| compound | space group | case | method | remark | result | lab value |
|---|---|---|---|---|---|---|
| Tc₂P₃ | C2/m | - | HSEsol | - | density of states within about 0.4 eV of the Fermi level 0.196 states/eV per atom | - |
| (0001) EuCd₂Sb₂ surface | P-3m1 | 22.3 Å film | DFT-HSE06 | doubtful | theoretical band gap 0.43 eV | bulk EuCd2Sb2 (P-3m1): band gap 0.52 eV (4 K, infrared transmission edge) |
| Sc6N5 | C2/m | - | vdW-DF3-opt2 | - | density of states within about 0.4 eV of the Fermi level 0.238 states/eV per atom | - |
| MgO₈Cl₂ | P2₁/c | substitutional Se impurity at the Cl site, 1 in 8 | DFT-r2SCAN | - | lattice constant a 4.907 Å; lattice constant b 8.494 Å; lattice constant c 7.930 Å; mean distance from the doped site to its 4 nearest neighbours 1.642 Å; change in volume per atom 1.841 % | - |
| NpOS | P4/nmm | (100) surface, 3.7 Å film | DFT-r2SCAN | doubtful | density of states within about 0.2 eV of the Fermi level 0.338 states/eV per atom; spin polarisation near the Fermi level 100 % | - |
| (010) AgH₃NBr surface | P2₁/m | 14.8 Å film | DFT-PBEsol | - | ionization potential 5.24 eV | - |
| ordered HfGe₁.₅Si₀.₅N₄ | Cm | - | DFT-HSE06 | - | theoretical widest gap near the Fermi level 2.410 eV; theoretical gap between filled and empty levels 2.410 eV | - |
| La2Pt4CuSi3 | C222 | Ru substituting for Pt (site 1 of 3), 1 in 12 | HISS | - | density of states within about 0.4 eV of the Fermi level 0.333 states/eV per atom | - |
| SnTiNb₂S₈ | Cm | two-dimensional structure, 1 layer | DFT (LDA) | - | work function 5.88 eV | - |
| Zr₂PdAl | - | (110) slab, about 11 Å thick | TM | - | work function 3.92 eV | - |
| stannite-type Cu₂ZnGeTe₄ | - | substitutional Co impurity at the Zn site, 1 in 4 | DFT-r2SCAN | - | lattice constant a 6.017 Å; lattice constant c 11.93 Å; mean distance from the doped site to its 4 nearest neighbours 2.587 Å; change in volume per atom -0.753 % | - |
| Ta₂V₂C₃ | C2/m | - | PET-OMAD-S (machine-learned potential) | without LO-TO splitting | highest zone-center phonon frequency 740 cm⁻¹ | - |
| (001) Nb₂W₈Mo surface | C2/m | 13.7 Å film | rev-vdW-DF2 | - | density of states within about 0.2 eV of the Fermi level 0.748 states/eV per atom | - |
| Ga₄NP₂Sb | P3m1 | - | MS-PBEl | - | density of states within about 0.4 eV of the Fermi level 0.108 states/eV per atom | - |
| Ta2Nb4As3P3 | Cm | neutral P-on-As antisite (next to 2 Nb and 4 Ta), 36-atom cell, from the pure elements | DFT-HSE06 | doubtful: it includes the strain energy of another functional's geometry | formation energy -0.61 eV | - |
| L10 NiFe | P4/mmm | substitutional Cd impurity at the Fe site, 1 in 16 | DFT-r2SCAN | - | density of states within about 0.4 eV of the Fermi level 0.584 states/eV per atom; spin polarisation near the Fermi level -55.49 %; net spin moment of the cell 52.54 μB; largest spin moment on one atom 2.916 μB | - |
| GaAlSe₃ | C2/m | two-dimensional structure, 2 layers | PBEsol+D3(BJ) | - | theoretical smallest direct gap 1.677 eV | - |
| (001) Hf₃TiIn surface | Cmcm | 4.4 Å film | DFT-PBEsol | - | work function 3.84 eV | - |
| TaW3S5Se3 | P1 | neutral Se-on-S antisite (site 2 of 5), 24-atom cell, from the pure elements | N12 | doubtful: it includes the strain energy of another functional's geometry | formation energy 0.38 eV | - |
| (100) MgCu₅ surface | C2/m | 7.8 Å film | DFT-PBEsol | - | work function 4.60 eV | - |
| WAs₂ | C2/m | substitutional Br impurity at the As site (6-fold site), 1 in 24 | DFT-r2SCAN | - | substitution energy 2.15 eV | - |
| Sr₃Ir₄Sn₄ | I-42m | neutral missing Sn atom, 33-atom cell | DFT-HSE06 | - | density of states within about 0.4 eV of the Fermi level 0.429 states/eV per atom | - |
| FeIrMnGa | F-43m | - | DFT-r2SCAN | - | volume 13.5 Å³ per atom | - |
| (100) YScInN₃ surface | P4/nmm | 6.6 Å film | DFT-PBEsol | - | surface energy 1.98 J/m² | - |